Simulation summary

At the r²SCAN+rVV10 level, Rb2ZnU2S6 (C2/m) shows a volume of 28.7 Å3/atom.
At the r²SCAN+rVV10 level, SrSeS2 (C2/c) shows a volume of 27.5 Å3/atom.
According to r²SCAN+U, 8H hexagonal barium manganite has a volume of 13.2 Å3/atom. In experiments on BaMnO3 (P63/mmc), the volume is 13.03 Å³/atom (diffraction).
At the r²SCAN+rVV10 level, C13H20BrNO4 (P-1) shows a volume of 8.8 Å3/atom.
According to r2SCAN, Zr2Ni3Zn9 (C2/c) has a volume of 14.3 Å3/atom.
According to r²SCAN+rVV10, La6SiAs2Se3 (C2/m) has a volume of 29.1 Å3/atom.
At the r2SCAN level, CoAlGe (Pnma) shows a volume of 14.2 Å3/atom.
According to r2SCAN, BaLaNpO6 (P-31c) has a volume of 18.4 Å3/atom.
At the r²SCAN+rVV10 level, ordered Rb0.5K0.5MgAs (P4mm) shows a volume of 27.3 Å3/atom.
At the r2SCAN level, LaPd2PtP (P4/nmm) shows a volume of 18.5 Å3/atom.
According to r2SCAN, NaBeGaCl4 (P2_1/m) has a volume of 23.7 Å3/atom.
According to r2SCAN, Sc3SnB (Pm-3m) has a volume of 20.1 Å3/atom. In the lab, Sc3SnB (Pm-3m) shows a volume of 19.10 Å³/atom (diffraction).